With PET-OMat-S (machine-learned potential), we obtain for monoclinic PbMgCd2Zn2Se6 (space group Cm) an atomic volume of 27.8 Å^3/atom. With GGA-PBEsol, we obtain for stannite copper cobalt tin sulfide (remark: not the ground state) an atomic volume of 18.6 Å^3/atom. Experiment gives it a volume of 19.63 Å³/atom (diffraction). With MEAM (force field), we obtain for tetragonal Pd4Ni (space group I4/mmm) (uniaxial [110] strain of +1%) an atomic volume of 14.1 Å^3/atom. Calculations on InCu3S2 (space group C2/m) with r2SCAN0 yield an atomic volume of 18.3 Å^3/atom. With HSE, we obtain for tetragonal SrCaNi2Si2 (space group P4mm) an atomic volume of 20.0 Å^3/atom. With GGA-PBEsol, we obtain for L12 zirconium trialuminide (space group Pm-3m) an atomic volume of 16.8 Å^3/atom. When ZrAl3 (I4/mmm) is measured, the volume is 17.26 Å³/atom (diffraction). Calculations on tetragonal TiCuGeSi (space group P4/nmm) with r2SCAN+SOC yield an atomic volume of 14.3 Å^3/atom. With GGA-PBEsol, we obtain for orthorhombic Ti3PtB4 (space group Pmmm) an atomic volume of 10.1 Å^3/atom. Calculations on rhombohedral In2SnS (space group R-3m) with PET-MAD-S 1.6 (machine-learned potential) yield an atomic volume of 25.3 Å^3/atom. Calculations on monoclinic ZrTe2S (space group P2_1/m) with SCAN+rVV10 yield an atomic volume of 25.9 Å^3/atom. With HISS, we obtain for orthorhombic CaAg2SiS4 (space group I222) an atomic volume of 21.3 Å^3/atom. Calculations on tetragonal WSn (space group I4/mmm) with HISS yield an atomic volume of 20.1 Å^3/atom. With DFT-LDA, we obtain for KBrCl2 (space group R-3m) an atomic volume of 36.2 Å^3/atom. With SevenNet-0 (machine-learned potential), we obtain for cubic TiNbV4 (space group F-43m) an atomic volume of 15.0 Å^3/atom. With rVV10, we obtain for trigonal TaPt2SSe5 (space group P3m1) (ε_biax = +1.6% in the (0001) plane) an atomic volume of 22.4 Å^3/atom. With MACE-MPA-0 (machine-learned potential), we obtain for CaCdAg4 (space group F-43m) an atomic volume of 21.2 Å^3/atom. With GGA-PBEsol, we obtain for orthorhombic La2Zn3Ge (space group Pmm2) an atomic volume of 22.5 Å^3/atom. Calculations on tetragonal Ba2Al7Ge (space group P-4m2) with r²SCAN yield an atomic volume of 23.6 Å^3/atom. With r2SCAN+rVV10, we obtain for CuGaSn (space group F-43m) an atomic volume of 18.6 Å^3/atom. Calculations on cubic GaAl6BN8 (space group F-43m) (at 1.5 GPa) with PET-MAD-S 1.6 (machine-learned potential) yield an atomic volume of 9.9 Å^3/atom. With MS1, we obtain for rhombohedral In4AlN2As3 (space group R3m) an atomic volume of 21.9 Å^3/atom. Calculations on Al3Ni2 (space group Immm) with HSE (remark: doubtful: it relaxed to a cell whose proportions differ from the given one's by over 8%) yield an atomic volume of 13.2 Å^3/atom. With DFT-LDA, we obtain for cubic titanium ditelluride (space group Fd-3m) an atomic volume of 25.3 Å^3/atom. When TiTe2 (P-3m1) is measured, the volume is 26.76 Å³/atom (diffraction). Calculations on TiSe2 (space group P63mc) with DFT-LDA yield an atomic volume of 20.2 Å^3/atom. In the lab, TiSe2 (P-3m1) shows a volume of 21.80 Å³/atom (diffraction).